Simulation summary

OsGe$_2$ (C2/m) by DFT (r2SCAN) → net magnetic moment μ 0.00 μ_B/atom
Sr2NiGe3 (P6/mmm), (20-21) surface, no spin by DFT (r2SCAN) → E$_{surf}$ 0.84 J m-2
Al$_9$Sb$_8$N (P1) by DFT (r2SCAN) → lowest antisite pair formation energy 1.96 eV
Pr2Ni12Si7 (P-6) by DFT (r2SCAN) → mass per unit volume 7.18 g cm⁻³, signed distance to the hull of all other phases (positive above) 56 meV atom⁻¹, Fermi-level density of states 0.43 per eV per atom
C15 HfNi$_2$ (Fd$\bar{3}$m) by DFT (r2SCAN) → particle elongation (Gibbs–Wulff construction) 1, flatness of the Wulff polyhedron 1, Wulff area fraction of the main facet family 35 %, weighted surface energy of the Wulff shape 2.328 J m-2, formation energy of a 5-nanometer particle -0.221 eV/atom, Wadell sphericity of the Wulff polyhedron 0.99
ZrNbTe4 (C2/m) by r2SCAN+rVV10 → net magnetic moment μ 0.00 μ_B/atom
TaRu$_7$ (P$\bar{6}$m2) by BEEF-vdW → ΔE$_f$ -0.09 eV/atom
(02$\bar{2}$1) CoNiSb$_2$ surface (P$\bar{3}$m1) by DFT (r2SCAN) → E$_{vac}$ − E$_F$ 4.60 eV
Y$_3$GaO$_6$ (Cmc2$_1$) by hybrid DFT (HSE06) → calculated smallest valence-to-conduction band separation at the same k-point 5.60 eV, calculated band-gap energy (incl. SOC) 5.47 eV [experimental value: band gap = 5.49 eV (powder, UV-visible absorption)]
CaPb$_7$Zr$_4$Ti$_4$O$_{24}$ (Fmm2) by r2SCANh → calculated band-gap energy (incl. SOC) 3.30 eV, mass per unit volume 7.52 g cm⁻³, signed distance to the hull of all other phases (positive above) 46 meV atom⁻¹
(10$\bar{1}$0) Zr$_3$SiC$_2$ surface (P6$_3$/mmc) by DFT (r2SCAN) → E$_{vac}$ − E$_F$ 3.20 eV
BaSrHfSnO$_6$ (F$\bar{4}$3m) by DFT (r2SCAN) → shear modulus of elasticity 103 GPa, E 257 GPa